First-principles data

In the lab, Nd2Si2O7 (P212121) shows a volume of 13.84 Å³/atom (diffraction). At the r²SCAN level, Nd2Si2O7 [P21/c] shows a volume of 12.4 Å^3/atom. As measured, C2H3ClOS (Pnma) has a volume of 14.42 Å³/atom (150 K, diffraction). According to r2SCAN+rVV10, C2H3ClOS [Pnma] has a volume of 13.5 Å^3/atom. According to r²SCAN, Cu2MgO4 [Pbcm] has a volume of 9.7 Å^3/atom. According to r²SCAN, HfTiCu [P4/nmm] has a volume of 16.8 Å^3/atom. According to r²SCAN, W2N3 [Cm] has a volume of 10.9 Å^3/atom. According to r²SCAN, Cu3P8S6Cl3 [Pnma] has a volume of 23.6 Å^3/atom. According to r2SCAN+rVV10, RbTcI6 [C2/m] has a volume of 41.6 Å^3/atom. In experiments on AgI (P6mm), the volume is 34.45 Å³/atom (diffraction). According to r2SCAN+rVV10, tetragonal AgI [P4/nmm] has a volume of 31.1 Å^3/atom. At the r²SCAN level, LaYCu2GeSi [P3m1] shows a volume of 20.2 Å^3/atom. According to r²SCAN, EuNpO4 [R-3m] has a volume of 13.1 Å^3/atom. At the r2SCAN+rVV10 level, K2AgPa2Se6 [C2/c] shows a volume of 31.6 Å^3/atom. According to r2SCAN+rVV10, C13H14N6O6 [P-1] has a volume of 8.9 Å^3/atom. According to r2SCAN+U, Ag5Mn2Cl12 [C2/m] has a volume of 23.7 Å^3/atom. According to r²SCAN, BaPt3Ge2 [C2/m] has a volume of 20.2 Å^3/atom. At the r²SCAN level, Ca2Mn2N3 [C2/m] shows a volume of 13.3 Å^3/atom. At the r²SCAN level, BaCuGaF6 [C2] shows a volume of 15.7 Å^3/atom. According to r²SCAN, SrCaMg2In2 [P-3m1] has a volume of 29.1 Å^3/atom. At the r²SCAN level, AlGe [Cmc21] shows a volume of 21.6 Å^3/atom. As measured, SiO2 (P3221) has a volume of 12.56 Å³/atom (diffraction). According to r²SCAN, SiO2 [I-4] has a volume of 15.9 Å^3/atom. According to r²SCAN, Sr6Zn5 [Immm] has a volume of 32.0 Å^3/atom. According to r²SCAN, ordered Ba0.25Ca0.75Zn [P4/mmm] has a volume of 26.8 Å^3/atom. At the r²SCAN level, SrThV2O8 [I-4m2] shows a volume of 14.8 Å^3/atom. At the r2SCAN+rVV10 level, In5P3Te3 [Pmm2] shows a volume of 29.9 Å^3/atom. According to r²SCAN, BaMg2Sn2 [P4/nmm] has a volume of 29.4 Å^3/atom.